DFT results

formula; space group; system; method; remark; top zone-centre optical mode [1/cm]; experimental value
SbInSe2Te; -; sheet, +2% biaxial strain in its plane; PET-OMAD-S (machine-learned potential); without LO-TO splitting; 183; -
ordered NiAs0.5Sb0.5; P-6m2, hexagonal; under 4 GPa pressure; MACE-MPA-0 (machine-learned potential); without LO-TO splitting; 283; -
CaCu5-type SrCu5; P6/mmm; -2% biaxial strain in the (0001) plane; GGA-PBEsol; without LO-TO splitting; 251; -
Pt2SeTe; -; sheet, on the lattice of Pt2STe; PET-OMat-S (machine-learned potential); without LO-TO splitting; 191; -
1T-TiSe2; P-3m1, trigonal; (0001)-plane biaxial strain: +2%; DFT-LDA; without LO-TO splitting; 292; -
rock-salt PbSe; Fm-3m; +0.8% biaxial strain in the (001) plane; PET-OMat-S (machine-learned potential); without LO-TO splitting; 27; unstrained PbSe (Fm-3m): zone-centre TO phonon 44 cm⁻¹ (300 K)
intermetallic Ag2Y; Fd-3m, cubic; -; GGA-PBE; without LO-TO splitting; 222; -
intermetallic RuPtCu2Al8; C222, orthorhombic; -; MACE-MPA-0 (machine-learned potential); without LO-TO splitting; 337; -
Ge5Si9; R3m, rhombohedral; -; Tersoff (force field); without LO-TO splitting; 518; -
InTe; Fm-3m; at 1.5 GPa; PET-OMat-S (machine-learned potential); without LO-TO splitting; 77; -
ordered Mg0.5Zn0.5; P-6m2, hexagonal; (0001)-plane biaxial strain: -0.75%; DFT-LDA; without LO-TO splitting; 269; -
ordered K0.5Li0.5MnO2; Pmm2, orthorhombic; -; SevenNet-0 (machine-learned potential); without LO-TO splitting; 563; -
Ge3Si5; Amm2; +1.5% biaxial strain in the (001) plane; CHGNet 0.3.0 (machine-learned potential); without LO-TO splitting; 360; -
CaPbF4 (calcium lead fluoride); R-3m, rhombohedral; -; GGA-PBEsol; without LO-TO splitting; 323; -
In2AlP2As; P3m1, trigonal; -; GFN1-xTB (tight binding); without LO-TO splitting; 412; -
ordered Sc0.5Al0.5N; P3m1, trigonal; -; r²SCAN; without LO-TO splitting; 685; -
KInP2O7; C2, monoclinic; -; MACE-MPA-0 (machine-learned potential); without LO-TO splitting; 1046; -
CuAu-ordered GaSb0.5As0.5; P-4m2, tetragonal; +1.12% [110]/[001] shear strain; DFT-LDA; without LO-TO splitting; 246; -
B2 RhAl; Pm-3m, cubic; under 6 GPa pressure; GGA-PBE; without LO-TO splitting; 296; -
2H-MoTe2; P63/mmc; +4.5% biaxial strain in the (0001) plane, other dimensions held; DFT-LDA; without LO-TO splitting; 280; unstrained MoTe2 (P63/mmc): highest zone-centre phonon 290 cm⁻¹ (micro-Raman)
Ta4Si3Ge; Pmmm; -; PET-OMat-S (machine-learned potential); without LO-TO splitting; 380; -
PdPtNi2; R-3m; -; EAM (force field); without LO-TO splitting; 258; -
ordered Cd0.25Mg0.75Se0.25Te0.75; P4/mmm, tetragonal; -; PET-OMat-S (machine-learned potential); without LO-TO splitting; 181; -
α-SnO; -; -; DFT-LDA; without LO-TO splitting; 469; -